DFT results

## Bi$_2$S$_3$ (bismuth sulphide) (space group P31c)
HSE06 results
calculated min. direct gap: 1.723 eV
experiment: Bi2S3 (Pnma): smallest direct gap = 1.7 eV (electrodeposited film)

## Ag2 Be1 Se4 Sn1 (space group I$\bar{4}$2m), +1% equibiaxial strain in (001)
SCAN+rVV10 results
remark: doubtful: the gap is so narrow that the bands may be crossed or inverted
calculated min. direct gap: 0.017 eV

## Ca2B2SiO7 (space group P-421m), -2% uniaxial strain along [100]
GW (G₀W₀@PBEsol) results
calculated min. direct gap: 8.511 eV

## C2 N4 O4 Te3 (space group C2/c)
PBEsol+D3(BJ) results
calculated min. direct gap: 0.799 eV

## ordered In$_{0.8}$Al$_{0.2}$N (space group Cm), -1.5% biaxial strain parallel to (001), zero out-of-plane strain
HSE06 results
calculated min. direct gap: 1.203 eV

## Cu$_3$PSe$_4$ (copper selenophosphate) (space group I$\bar{4}$2m)
HSE06 results
calculated min. direct gap: 1.301 eV
harmonic average of the effective mass of holes over crystal directions: 0.310 m0
experiment: Cu3PSe4 (Pmn21): band gap = 1.35 eV (optical band gap)

## Be1 Pb3 S4 (space group P4/mmm)
HSE06 results
calculated min. direct gap: 0.789 eV

## As1 In4 P1 Sb2 (space group Aem2)
r2SCANh results
calculated min. direct gap: 0.490 eV